Computed values

With HSEsol+SOC, we obtain for Ga4NAs2Sb (I-4) a volume of 20 Å³ per atom.
Calculations on tetragonal LiCa₂PSe (P4/mmm) (-4.5% biaxial strain in the (001) plane) with LAK yield a volume of 24 Å³ per atom.
With r²SCAN, we obtain for tetragonal ordered Ti₃ZnAl₀.₅In₁.₅ (I4mm) a volume of 17 Å³ per atom.
Calculations on orthorhombic VWCu₂ (Cmmm) with optB86b-vdW yield a volume of 13 Å³ per atom.
With PBEsol, we obtain for orthorhombic TiAl₃ (Fmmm) a volume of 16 Å³ per atom.
Calculations on TaCo2P2 (P-3m1) with r²SCAN yield a volume of 13 Å³ per atom.
Calculations on MgCd2Zn2O5 (R3m) with PBEsol yield a volume of 13 Å³ per atom.
Calculations on tetragonal TlNaCdSnS₄ (I4̄) with HSE06 yield a volume of 27 Å³ per atom.
With r2SCAN+D3(BJ), we obtain for stibnite Sb2S3 (Pnma) (+2% uniaxial strain along [001]) a volume of 25 Å³ per atom. As measured, unstrained Sb2S3 (Pnma) has a volume of 24.41 Å³/atom (diffraction).
Calculations on orthorhombic AlScZr₂ (Pmm2) with SevenNet-l3i5 (machine-learned potential) (remark: doubtful: it relaxed to a cell whose proportions differ from the given one's by over 8%) yield a volume of 22 Å³ per atom.
Calculations on hexagonal VNb₄N₅ (P6̄m2) with r²SCAN yield a volume of 10 Å³ per atom.
With r2SCAN+SOC, we obtain for Li2Hg2TeSe (C2/m) a volume of 26 Å³ per atom.